Calculated properties

Calculations on In₃Al₃PSb₅ (P3m1, No. 156) with LDA yield a volume of 29.2 Å³/atom.
With r²SCAN, we obtain for HgSnS (P3m1, No. 156) a volume of 27.2 Å³/atom.
With GGA-PBEsol, we obtain for Sb₂Ti₄O₁₁ (C2/m, No. 12) a volume of 12.0 Å³/atom.
With LDA, we obtain for Ru₂Al₃ (I4/mmm, No. 139) ([100] axis strained uniaxially by -2%) a volume of 13.1 Å³/atom.
With r2SCAN+SOC, we obtain for SrAu (R3̄m, No. 166) a volume of 36.0 Å³/atom. Measurements on SrAu (P21/m) find a volume of 29.10 Å³/atom (diffraction).
With GGA-PBEsol, we obtain for GeSi₆C₇ (I4̄m2, No. 119) a volume of 10.5 Å³/atom.
Calculations on ordered Cd₀.₅Mg₀.₅S₀.₅Se₀.₅ (P4̄m2, No. 115) with PET-OMAD-S (machine-learned potential) yield a volume of 25.3 Å³/atom.
With GGA-PBEsol, we obtain for ordered Rb₀.₅Na₀.₅MgP (P4mm, No. 99) a volume of 24.5 Å³/atom.